DFT results

Formula	Space group	Case	experiment	Method	Result
rhombohedral RbTlSe	R3m, No. 160	-	-	vdW-DF-C09	direction-averaged hole mass mh (harmonic mean) 0.867 m₀
SnPb3F4Br4	Cm	-	-	rVV10	softest optical mode frequency at q = 0 (negative if unstable) 32.19 1/cm
tetragonal ordered ZrCuSiAs₀.₅P₀.₅	P4mm, No. 99	-	-	PET-OMat-S (machine-learned potential)	K0 130 GPa
antifluorite Mg₂C	-	under biaxial strain of +1.5% in the (110) plane	-	r²SCAN+D4	static dielectric constant 15.8
β-MoSi2	P6222	-2.4% biaxial strain in the (10-10) plane	unstrained MoSi2 (I4/mmm): volume 13.42 Å³/atom (diffraction)	BEEF-vdW	V/N 13.0 Å3/atom
cubic NbO	Pm3̄m, No. 221	-	volume 12.44 Å³/atom (diffraction)	r²SCAN+rVV10	V/N 12.7 Å3/atom
trigonal ordered CsYS₁.₅Te₀.₅	P3m1, No. 156	under biaxial strain of -4.5% in the (0001) plane	-	DD-RSH-CAM	calculated min. direct gap 2.142 eV
HfMoSi2C4	P3m1	-	-	PBEsol+DMFT	largest persistent d-electron local moment in the paramagnet 0.243 μ_B; maximum equal-time d-shell moment 1.738 μ_B; mass enhancement factor 1.179
orthorhombic LuAl₂N₃	Imm2, No. 44	-	-	SCAN+rVV10	me* 0.48 m₀
monoclinic ordered HgS₀.₅Se₀.₂₅Te₀.₂₅	C2/m, No. 12	-	-	DFT (PBEsol)	DOS within ~0.2 eV of EF 0.435 states/eV per atom
AlZr4InC2	P-6m2	on the lattice of MgZr4InC2	-	r2SCAN meta-GGA	calculated bandgap 0.00 eV
AgAuSn2	P4/mmm	on the lattice of AgInSn2	-	r²SCAN+rVV10+SOC	DOS within ~0.2 eV of EF 0.426 states/eV per atom